Calculated properties

Br [I4/mmm, no. 139] | HSE06+D3(BJ) | volume: 27.3 Å³ per atom [experiment: Br (Cmce): volume = 33.99 Å³/atom (250 K, diffraction)]
intermetallic Ta₂V₂CrRh [P2/m, no. 10] | r2SCAN+rVV10 | volume: 14.6 Å³ per atom
ordered GeS₀.₅Te₀.₅ [I4̄2d, no. 122] | CHGNet 0.3.0 (machine-learned potential) | volume: 26.3 Å³ per atom
ordered Si₀.₁₂₅Ge₀.₈₇₅ [P4̄m2, no. 115], at 1.5 GPa | DFT (PBEsol) | volume: 22.1 Å³ per atom
ordered CdPbSe₀.₅Te₁.₅ [Amm2, no. 38] | SOGGA | volume: 37.8 Å³ per atom
intermetallic ScRuSn₅ [P4/mmm, no. 123] | hybrid DFT (HSE06) | volume: 22.6 Å³ per atom
cadmium platinum gallium germanide Cd₃PtGa₃Ge₂ [P6̄2m, no. 189] | DFT (r2SCAN) | volume: 19.1 Å³ per atom
ordered W₀.₇₅Mo₀.₂₅O₃ [I4mm, no. 107], (110) in-plane biaxial strain of +2% | hybrid DFT (HSE06) | volume: 14.3 Å³ per atom
monoclinic Cu₂S₃Si | r2SCAN+D3(BJ)-ATM | volume: 17.2 Å³ per atom
intermetallic Pd₂InBi₃ [Amm2, no. 38] | DFT (r2SCAN) | volume: 25.0 Å³ per atom
intermetallic Nb₃V [Cmcm, no. 63], under uniaxial strain of -3% in the [001] direction | DFT (r2SCAN) | volume: 16.7 Å³ per atom
Pb5Ge3O8 [I4mm] | DFT (PBEsol) | volume: 17.1 Å³ per atom